trigonal Sc₂Ge₂SeS₄ (P-3m1, No. 164)
functional: hybrid DFT (HSE06)
computed VBM–CBM gap: 1.35 eV

hexagonal In₄SeS₃ (P6₃/mmc, No. 194)
functional: r2SCAN+rVV10
computed VBM–CBM gap: 1.15 eV

rhombohedral trifluorosulfonium tetrafluoroborate (R3m, No. 160)
functional: r2SCAN+rVV10
computed VBM–CBM gap: 6.29 eV

cubic Mg₃VS₄ (Pm-3m, No. 221)
functional: hybrid DFT (HSE06)
computed VBM–CBM gap: 3.06 eV

Ba2AuP (I41/amd)
functional: hybrid DFT (HSE06)
computed VBM–CBM gap: 0.96 eV

Ta9Ir8AuGa2Si7 (I-4m2)
functional: hybrid DFT (HSE06)
computed VBM–CBM gap: 1.43 eV

trigonal Mg₃Al₂C₂S₂ (P-3m1, No. 164)
functional: r2SCAN+rVV10
computed VBM–CBM gap: 2.43 eV

monoclinic Be₂PH (P2₁/m, No. 11)
functional: r2SCAN+rVV10
computed VBM–CBM gap: 2.45 eV

monoclinic Pt₂IrTeSe₅ (P2/m, No. 10)
functional: hybrid DFT (HSE06)
computed VBM–CBM gap: 0.33 eV

cubic CsGaGe₂₈P₄ (F-43m, No. 216)
functional: hybrid DFT (HSE06)
computed VBM–CBM gap: 0.95 eV

Cu6HfTaTe7I (R3m)
functional: hybrid DFT (HSE06)
computed VBM–CBM gap: 0.62 eV

monoclinic YTiRuO₆ (P2₁/c, No. 14)
functional: DFT (r2SCAN)
computed VBM–CBM gap: 1.16 eV

orthorhombic sodium metaantimonate (Cmcm, No. 63)
functional: DFT (r2SCAN)
computed VBM–CBM gap: 2.59 eV
measured: NaSbO3 (ilmenite, R-3): band gap 3.6 eV

hexagonal carborundum (P6₃/mmc, No. 194)
functional: r2SCANh
computed VBM–CBM gap: 1.19 eV
measured: SiC (4H, P63mc): band gap 3.26 eV (300 K)

rhombohedral Sc₅Zr₃N₈ (R-3m, No. 166)
functional: DFT (r2SCAN)
computed VBM–CBM gap: 0.00 eV

tetragonal CuZnSe₂ (P-4m2, No. 115)
functional: DFT (r2SCAN)
computed VBM–CBM gap: 0.00 eV

triclinic PbBi₆O₁₂ (P1, No. 1)
functional: DFT (r2SCAN)
computed VBM–CBM gap: 1.14 eV

monoclinic MgBe₄S₅ (P2₁, No. 4)
functional: hybrid DFT (HSE06)
computed VBM–CBM gap: 4.92 eV

hexagonal tungsten(IV) oxide (P6₃/mmc, No. 194)
functional: r2SCAN+U
computed VBM–CBM gap: 1.05 eV

triclinic Ca₂SnSiO₄IBr (P-1, No. 2)
functional: r2SCAN+rVV10
computed VBM–CBM gap: 3.14 eV

BiScO4 (P2/c)
functional: hybrid DFT (HSE06)
computed VBM–CBM gap: 2.79 eV

PbGe3Te4 (R3m)
functional: hybrid DFT (HSE06)
computed VBM–CBM gap: 0.87 eV

cubic RhSiSe (P2₁3, No. 198)
functional: hybrid DFT (HSE06)
computed VBM–CBM gap: 0.00 eV

cubic trinickel tellurate (Ia-3, No. 206)
functional: hybrid DFT (HSE06)
computed VBM–CBM gap: 3.02 eV
measured: Ni3TeO6 (R3): optical gap 2.6 eV (roughly, the onset of strong interband transitions, at 4.2 and 300 K, from optical transmittance, on a single crystal)

monoclinic NaLi₂ErO₃ (P2₁/c, No. 14)
functional: hybrid DFT (HSE06)
remark: 4f levels left out
computed VBM–CBM gap: 6.31 eV

rhombohedral SrMn(CO₃)₂ (R32, No. 155)
functional: r2SCAN+U
computed VBM–CBM gap: 4.41 eV

KNa5AlAs3 (P-1)
functional: hybrid DFT (HSE06)
computed VBM–CBM gap: 1.37 eV

Mo2In8Ga (P4/mmm)
functional: DFT (r2SCAN)
computed VBM–CBM gap: 0.00 eV

orthorhombic Sb₂Se₂S (Pnma, No. 62)
functional: hybrid DFT (HSE06)
computed VBM–CBM gap: 1.58 eV
measured: Sb2Se2S (alloy, Pnma): band gap 1.25 eV (nanostructure, optical absorption)

monoclinic Pb₃BiAuSeS₄ (Cm, No. 8)
functional: hybrid DFT (HSE06)
computed VBM–CBM gap: 1.23 eV

TaTe (P-6m2)
functional: DFT (r2SCAN)
computed VBM–CBM gap: 0.00 eV

tetragonal CdIn₂GeN₄ (I-4, No. 82)
functional: DFT (r2SCAN)
computed VBM–CBM gap: 0.27 eV